First-principles data

| Compound | Space group | Method | Calculated bandgap energy [eV] | lab value |
|---|---|---|---|---|
| trigonal GaInN2 | P3m1 | HSE06@PBE | 1.34 | In0.5Ga0.5N (alloy, wurtzite, P63mc): band gap = 1.75 eV (film, 295 K, optical absorption) |